Simulation summary

Formula, Symmetry, Case, measured, Theory, Result
W2Mo2S7Te, P3m1, +2.25% biaxial strain in the (0001) plane, -, PET-OMAD-S+D3(BJ) (machine-learned potential), strain energy per atom 14.78 meV per atom; ⟨σ_∥⟩ (tension positive) 5.969 GPa
BiMn, "P6_3/mmc, #194", -, "net moment = 2.05 μB/atom (at 5 K, by magnetometry, on a single crystal)", DFT (LDA), net magnetization 1.53 μB/atom
Al3BiO6, "Cm, #8", -, -, DFT-PBE, volumetric mass density 5.306 g/cm^3; mean nearest-neighbor separation 1.878 Å; lattice parameter a 14.75 Å; unit-cell edge length b 2.975 Å; cell parameter along the c axis 5.834 Å; cell angle beta (conventional cell) 109.4 degrees
Sn3C2Ge, I-4m2, -, -, PET-OMat-S (machine-learned potential), heat of formation 0.69 eV/atom
Gd2O8SiW, "I-4, #82", under an applied pressure of 2 GPa, -, DFT-PBEsol, relative change in volume ΔV/V_0 -1.233 %
Bi2GaInO6, "P-6m2, #187", -, -, SevenNet-0+D3(BJ) (machine-learned potential), single-crystal elastic constant C44 60.79 GPa
GaAlBP3, C2221, -, -, PBE0@PBE, computed E_gap 2.52 eV
MgO, "Fm-3m, #225", +0.75% [110] uniaxial strain, unstrained MgO (Fm-3m): volume = 9.34 Å³/atom (diffraction), CHGNet 0.3.0 (machine-learned potential), V/N 9.7 Å³ per atom